Calculated properties

HSE03 run on Sc2InAlO6 (space group R3) finished: theoretical smallest direct gap = 4.984 eV
PBEsol run on ordered W₀.₅Mo₀.₅Te₂, freestanding sheet finished: work function = 4.45 eV
PBEsol run on silver antimonide (Ag₂Sb) (space group R3̄m) finished: resistivity times mean free path, ρλ (in the basal plane) = 9.548 10⁻¹⁶ Ω m², resistivity times mean free path, ρλ (along c) = 14.72 10⁻¹⁶ Ω m²
PBEsol run on platinum sulfide (PtS) (space group P4₂/mmc), +1.5% biaxial strain in the (001) plane, other dimensions held finished: mean distance to the nearest neighbour = 2.326 Å, shortest distance from Pt to its first shell of neighbours = 2.326 Å, longest distance from Pt to its first shell of neighbours = 2.326 Å
rev-vdW-DF2 run on GeSi5C5Sn (space group P3m1) finished: lattice constant a = 3.090 Å, lattice constant c = 18.86 Å, density = 4.171 g/cm³, mean distance to the nearest neighbour = 1.970 Å
revTPSS run on YBi₂O₄Cl (space group P4/mmm), +0.75% uniaxial strain along [001] finished: mean electron mass = 0.25 electron masses
LDA run on SnHfSi₂O₈ (space group Pmmm) finished: energy of formation = -2.93 eV per atom
PBEsol run on chromium manganese oxide (CrMnO₄) (space group P2₁/m), -0.8% uniaxial strain along [001] finished: longest distance from O to its first shell of neighbours = 1.920 Å, mean transverse strain = 0.357 %
GW (G₀W₀@PBE) run on alpha-CsSnI3 (space group Pm-3m) finished: theoretical band gap = 0.82 eV
optB88-vdW run on PtSeTe (space group P3m1), at 2 GPa finished: volume = 23.1 Å³ per atom
PBEsol run on Sc₂AlPAs₂ (space group P6̄m2) finished: theoretical smallest direct gap = 0.368 eV
MACE-MPA-0 (machine-learned potential) run on tin tungsten oxide (SnWO₅) (space group Pmm2) finished: volume = 14.6 Å³ per atom
PBEsol run on cadmium bromide (CdBr₂), freestanding sheet finished: electron affinity = 3.84 eV
GLLB-SC run on GeSiC2 (space group P-4m2), -1.5% biaxial strain in the (001) plane finished: mean electron mass = 0.31 electron masses
LDA run on gallium antimonide (GaSb), -2.4% uniaxial strain along [001], other dimensions held finished: lowest optical phonon at the zone centre (negative if imaginary) = 233.4 cm⁻¹
PBE run on indium gallium aluminum phosphide (In₃Ga₂AlP₆) (space group Cm) finished: hole mass (harmonic mean over directions) = 0.217 m_e
PBE run on GeHf₅N₈ (space group R3̄m) finished: density = 9.895 g/cm³, mean distance to the nearest neighbour = 2.094 Å, lattice constant a = 6.412 Å, lattice constant c = 15.23 Å, mean distance from the Hf site to its first shell of neighbours = 2.153 Å
PW91 run on tin selenide (SnSe), freestanding sheet finished: theoretical band gap = 1.01 eV
PBEsol run on rock salt CaTe (space group Fm3̄m) finished: volume = 31.0 Å³ per atom [expt.: volume = 31.93 Å³/atom (diffraction)]
PET-MAD-S 1.6 (machine-learned potential) run on scandium indium aluminum nitride (Sc₃In₂AlN₆) (space group P3m1) finished: volume = 14.1 Å³ per atom
GFN1-xTB (tight binding) run on indium aluminum arsenide (InAl₂As₃) (space group P3m1), -3% biaxial strain in the (0001) plane finished: energy relative to the unstrained cell = 13.79 meV/atom, mean in-plane stress, positive in tension = -3.292 GPa
PET-OMat-S (machine-learned potential) run on Pd₂Ni₂GeSi₃ (space group Pm), +1.5% biaxial strain in the (001) plane finished: energy relative to the unstrained cell = 3.518 meV/atom, mean in-plane stress, positive in tension = 2.714 GPa
PBE run on lanthanum iodide (LaI₂), freestanding sheet finished: energy of formation = -1.60 eV per atom
PBEsol run on ordered GaP₀.₂₅As₀.₇₅ (space group Amm2), +3% biaxial strain in the (001) plane (remark: doubtful: the gap is so narrow that the bands may be inverted) finished: hole mass (harmonic mean over directions) = 0.052 m_e